Simulation summary

Q: What does DD-RSH-CAM give for alpha-calcium pentafluoroaluminate?
A: The calculated E_gap is 14.42 eV.

Q: What does r2SCAN give for the (100) surface plane of Ag2CdSiSe3S [P1]?
A: The surface formation energy is 0.33 J m⁻².

Task: estimate the r2SCAN result for CeTh3O8 [R-3m].
Answer: incompressibility 197 GPa

Task: estimate the r2SCAN result for Ga2AlAsSe3 [Cm].
Answer: formation energy -0.71 eV atom⁻¹

Q: What does r2SCAN+rVV10 give for TaNiGe [Pnma]?
A: The modulus of elasticity in shear is 87 GPa and the Young modulus is 230 GPa.

Q: What does HSE06 give for Y4Ga2O9 [P2_1/c]?
A: The calculated direct gap E_g^dir is 5.35 eV.

Task: estimate the r2SCAN result for SrZn2O3 [Immm].
Answer: incompressibility 134 GPa

Task: estimate the a photodiode's simulation (drift-diffusion, with HSE06's gap and AMSET on r2SCAN's bands) result for Ac3AlS6 [Cmc21] (remark: for evenly absorbed light, since the calculation absorbs none).
Answer: photodiode cut-off frequency 6.06 GHz and photocurrent density at saturation 2986.6 A/cm²

Task: estimate the HSE06 result for orthorhombic zinc tin nitride [Pna2_1].
Answer: HSE06 Fermi surface complexity factor for electrons 0.9, minimum eigenvalue of the electron effective mass tensor at the HSE06 level 0.12 m_0, maximum eigenvalue of the electron effective mass tensor at the HSE06 level 0.14 m_0, HSE06 minimum direct CB1–CB2 splitting near the CBM 2.73 eV, assured electron complexity factor (HSE06) 0.9 and assured electron density-of-states effective mass (HSE06) 0.12 m_0

Q: What does r2SCAN+rVV10 give for magnesium monoxide (temperature: 300)?
A: The lattice contribution to the thermal conductivity at 300 K, maximized over direction (Boltzmann equation, r2SCAN functional) is 62.68 W/(m K), the isotropic average of the lattice thermal conductivity tensor at 300 K without isotopic disorder (phonon Boltzmann equation, r2SCAN meta-GGA) is 72.31 W/(m K), the τ_4ph⁻¹/τ_tot⁻¹ for heat-carrying modes (r2SCAN-BTE, T = 300 K) is 9.9 %, the MFP below which phonons contribute 50% of κ_lat at 300 K (r²SCAN, BTE) is 44.5 nm, the lattice thermal conductivity along the a axis at 300 K from the Boltzmann transport equation with r2SCAN is 62.68 W/(m K) and the κ_ph(300 K) parallel to b from the Peierls–Boltzmann equation at the r²SCAN level is 62.68 W/(m K).
In the lab, it shows a thermal conductivity of 60 W/(m K) (295 K).

Task: estimate the r2SCAN result for the (11-20) surface plane of Ta2Co3Si [P6_3/mmc].
Answer: E_vac − E_F 4.40 eV

Q: What does Meep, on r2SCAN with the gap of HSE06 give for SrMo5O8 [P21/c]?
A: The efficiency η of a metalens zone (λ = 633 nm) is 10 %.